Computed values

[GGA-PBEsol] CsI (space group Fm-3m), +3% biaxial strain in the (111) plane: lowest zone-centre optic mode frequency (negative when imaginary) = 56.30 cm-1, mean high-frequency relative permittivity = 2.852, zero-frequency electronic refractive index (directional average) = 1.689, birefringence Δn (ne − no) = -0.015 [expt.: unstrained CsI (CsCl type, Pm-3m): electronic permittivity 3.09; unstrained CsI (Pm-3m): refractive index 1.8 (298 K, Tl-activated)]
[GGA-PBEsol] AuAg₃In₄ (space group P3m1), uniaxial strain ε = +0.8% along [0001]: average volume per atom = 20.3 Å^3/atom
[GGA-PBEsol] SnCrO₅ (space group Pm): D_calc = 4.912 g/cm^3, mean nearest-neighbor separation = 1.793 angstrom, unit-cell parameter a = 3.636 angstrom, lattice constant b = 3.489 angstrom, unit-cell parameter c = 6.690 angstrom, β (conventional cell) = 93.06 degrees
[PET-MAD-S 1.6 (machine-learned potential)] cadmium chloride (CdCl₂), free-standing 2D crystal (remark: without LO-TO splitting): highest Γ-point phonon frequency = 228 cm-1
[r²SCAN] Pt₃Pd₃GeSi₂ (space group P6̄2m): unit-cell parameter a = 6.447 angstrom, unit-cell parameter c = 3.709 angstrom, D_calc = 12.85 g/cm^3, mean nearest-neighbor separation = 2.448 angstrom, minimum first-shell coordination distance d_min of Pd = 2.558 angstrom, longest center-to-vertex distance in the Pd coordination polyhedron = 2.931 angstrom
[GGA-PBEsol] cubic perovskite potassium cadmium fluoride: average volume per atom = 17.0 Å^3/atom [expt.: KCdF3 (Pnma): volume 16.13 Å³/atom (diffraction)]
[vdW-DF2] Ru (space group Fm-3m): average volume per atom = 15.0 Å^3/atom [expt.: Ru (P63/mmc): volume 13.55 Å³/atom (diffraction)]
[MACE-MPA-0 (machine-learned potential)] AgAs2 (space group Pnnm) (remark: doubtful: it relaxed to a cell whose proportions differ from the given one's by over 8%): enthalpy of formation = 0.14 eV per atom
[GGA-PBEsol] TiCrCl₆, free-standing 2D crystal: largest single-site spin moment (m_max) = 2.992 Bohr magnetons
[MEAM (force field)] rock salt titanium nitride (space group Fm3̄m), uniaxial strain ε = +1% along [111] (remark: without LO-TO splitting): highest Γ-point phonon frequency = 473 cm-1
[optB88-vdW] CuInClBr (space group Amm2) (remark: doubtful): hole conductivity effective mass (directional harmonic mean) = 0.991 m_e
[r²SCAN] Zr₂PtNiSn₂ (space group R3m), uniaxial strain ε = +1.5% along [11̄00]: hole conductivity effective mass (directional harmonic mean) = 0.528 m_e
[GGA-PBEsol] KCrS2 (space group R-3m), -3.6% biaxial strain in the (0001) plane: average volume per atom = 18.7 Å^3/atom [expt.: unstrained KCrS2 (R-3m): volume 19.99 Å³/atom (diffraction)]
[LDA] HfNbC₂ (space group P4/mmm): average volume per atom = 11.4 Å^3/atom
[PBE+D3(BJ)] Nb₃SnS₆Se₂ (space group Pm): ⟨d⟩ from the Nb site to its 6 NNs = 2.522 angstrom
[GGA-PBEsol] CaSnS₂ (space group R3̄m) (remark: without LO-TO splitting): highest Γ-point phonon frequency = 245 cm-1
[GGA-PBE] PtPb4 (space group P4/nbm): average DOS within approximately ±0.2 eV of the Fermi level = 0.503 states/eV per atom
[RPBE] LaBiSc₂O₆ (space group R32): CBM effective mass = 0.51 m_e
[Tersoff (force field)] Si7C3 (space group Imm2) (remark: doubtful: it relaxed to a cell whose proportions differ from the given one's by over 8%): average volume per atom = 13.7 Å^3/atom
[GGA-PBEsol] ordered Ge₀.₅Si₀.₅O₂ (space group Cmmm), under uniaxial strain of +3% in the [010] direction, other dimensions fixed: lowest zone-centre optic mode frequency (negative when imaginary) = 184.0 cm-1, mean high-frequency relative permittivity = 3.975
[optB88-vdW] Pt₃PdGeSi₃ (space group Pm), (100) biaxial strain, ε = +3%: average DOS within approximately ±0.2 eV of the Fermi level = 0.314 states/eV per atom, E_strain = 17.80 meV atom⁻¹, direction-averaged in-plane stress σip (positive for tension) = 5.927 GPa
[GGA-PBE] TiSi2O6 (space group C222), P2 order with 33% unlike pairs: energy difference ΔE with respect to the C222 arrangement having 67% dissimilar-atom pairs = 14.19 meV atom⁻¹
[SevenNet-l3i5 (machine-learned potential)] ordered Zr₀.₇₅Hf₀.₂₅O₂ (space group P4̄3m) (remark: without LO-TO splitting): highest Γ-point phonon frequency = 714 cm-1
[LDA] CsPbClBr₂ (space group P4/mmm): hole conductivity effective mass (directional harmonic mean) = 0.180 m_e